Simulation summary

[r²SCAN+rVV10] B5PAsSb3 in R3m: average volume per atom = 16 Å3/atom
[DFT (PBEsol)] Ru2NiGa3 in P4/mmm: average volume per atom = 13 Å3/atom
[HSE06+D3(BJ)] 1T-platinum(IV) sulfide, at a pressure of 4.5 GPa: average volume per atom = 16 Å3/atom [expt.: PtS2 (P-3m1) at ambient pressure: volume = 18.26 Å³/atom (diffraction)]
[DFT-LDA] Mg3Cd3Se2Te4 in P3m1, (0001)-plane biaxial strain: -1%: average volume per atom = 31 Å3/atom
[r2SCAN meta-GGA] BaAg2S2 in I41/amd: average volume per atom = 27 Å3/atom [expt.: BaAg2S2 (P-3m1): volume = 23.97 Å³/atom (diffraction)]
[DFT (PBEsol)] Zr2MoPd in Fm-3m: average volume per atom = 18 Å3/atom
[PET-MAD-S 1.6 (machine-learned potential)] ordered K0.5Rb1.5PtH2 in P-4m2, -0.8% uniaxial deformation along [100]: average volume per atom = 25 Å3/atom
[rMS-RPBEl] PdAgCu in P3m1: average volume per atom = 15 Å3/atom
[TM] YCo3B2 in P6/mmm, at a pressure of 20 GPa: average volume per atom = 10 Å3/atom [expt.: YCo3B2 (P6/mmm) at ambient pressure: volume = 11.11 Å³/atom (diffraction)]
[DFT (PBEsol)] full-Heusler TiRu2Sn: average volume per atom = 15 Å3/atom
[r2SCAN meta-GGA] SrIrFeB2 in I-4m2: average volume per atom = 15 Å3/atom
[DFT (PBEsol)] KSrMgIn in F-43m: average volume per atom = 35 Å3/atom